Simulation summary

crystal & symmetry & case & theory & remark & result & experiment \\
\hline
M'-O4TaY & - & - & PET-MAD-S 1.6 (machine-learned potential) & - & V/N 12 Å^3/atom & volume = 12.21 Å³/atom (diffraction) \\
CoCu5 & P2/m & (001) surface, 18.5 Å film & MACE-MPA-0 (machine-learned potential) & - & surface energy γ 1.3 J m⁻² & - \\
NbNiSi & F-43m & (110) surface, 9.8 Å film & PBE & - & calculated band gap E_g 0.0 eV & - \\
Co2NiSi6 & I4/mmm & (100) surface, 7.5 Å film & r2SCAN+rVV10 & - & electronic density of states near the Fermi level (within about 0.2 eV) 0.510 states/eV per atom & - \\
CFe3In & Pm-3m & - & PBEsol & - & electronic density of states near the Fermi level (within about 0.4 eV) 1.007 states/eV per atom; spin polarization near the Fermi level -38.66 %; arithmetic mean of the Voigt and Reuss shear moduli 110.4 GPa; Young's modulus (Voigt–Reuss–Hill average) 285.4 GPa; C11 426.1 GPa; C12 131.2 GPa & - \\
CeS & Fm-3m & (110) surface, 16.1 Å film & PBE & doubtful & electronic density of states near the Fermi level (within about 0.2 eV) 3.120 states/eV per atom & - \\
AlGaInSb3 & P1 & - & r2SCAN & - & mean nearest-neighbour (NN) distance of aluminum for a coordination number of 4 2.681 angstrom & - \\
Al2AsP & P3m1 & - & HSE06@PBE & - & calculated band gap E_g 2.4 eV & - \\
In2SSe & R3m & two-dimensional (2D) nanosheet, 2 layers & rVV10 & - & CBM effective mass 0.17 m0 & - \\
wurtzite BN & - & (11-20) surface, 7.7 Å film & non-SCC DFTB+LJ (tight binding) & - & surface energy γ 1.5 J m⁻² & - \\
Ge3Ir4Ni4Si5 & Pm & - & PBEsol & - & mean nearest-neighbour (NN) distance of nickel for a coordination number of 10 2.563 angstrom & - \\
O2Sn & P3_221 & (0001) surface, 10.6 Å film & r2SCAN & - & E_vac − E_VBM 7.8 eV & O2Sn (P42/mnm): ionisation energy = 7.9 eV \\
C6LiNa5 & Imm2 & (010) surface, 12.1 Å film & r2SCAN+D3(BJ)-ATM & - & E_vac − E_VBM 4.9 eV & - \\
CdO4S & Cmcm & - & PBEsol & - & formation energy from the elements -1.5 eV per atom & CdO4S (Pmn21): formation enthalpy = -935 kJ/mol (298 K) \\
KBrF6 & R-3 & - & PBEsol & - & a-axis lattice constant 7.567 angstrom; unit-cell edge length c 7.327 angstrom; mass density 3.195 g/cm3; average nearest-neighbor distance ⟨d_NN⟩ 2.012 angstrom; shortest interatomic distance d_min 1.885 angstrom & a = 7.445, c = 7.287 Å (K[AsF6] type, single crystal, 100 K, single-crystal XRD) \\
zinc-blende SiGe & F-43m & (110) surface, 13.8 Å film, hydrogen-capped & HSE06@PBE & - & calculated direct band gap 1.507 eV & - \\
CGe3Si4 & P-43m & - & SCAN & - & V/N 18 Å^3/atom & - \\
Al2As3Ga & C2/m & neutral As-on-Al antisite (AsAl), 30-atom cell & r2SCAN & - & electronic density of states near the Fermi level (within about 0.4 eV) 0.383 states/eV per atom & - \\
PbS2Se2Ti & P3m1 & vanadium atom occupying a Pb lattice site, 1 in 4 & rev-vdW-DF2 & - & a-axis lattice constant 3.642 angstrom; average distance from the impurity site to the 6 nearest atoms 2.433 angstrom; ΔV_atom/V_atom -1.791 % & - \\
O2Ru & P4_2/mnm & - & PBEsol & - & electronic density of states near the Fermi level (within about 0.2 eV) 0.568 states/eV per atom & - \\
Th2SiGe & Pmc21 & - & PET-MAD-S 1.6 (machine-learned potential) & - & V/N 24 Å^3/atom & - \\
PW & I4_1md & (110) surface, 4.5 Å film & PBEsol & - & average nearest-neighbor distance ⟨d_NN⟩ 2.417 angstrom; height difference between the highest and lowest nuclei in the film 3.674 angstrom; shortest interatomic distance d_min 2.374 angstrom & - \\
MgInAlO4 & R3m & - & PBEsol & - & θ_D^el 553.5 K & - \\
Pb4SSe2Te & C2/m & - & PBE & doubtful: it includes the strain energy of another functional's geometry & formation energy from the elements -0.5 eV per atom & - \\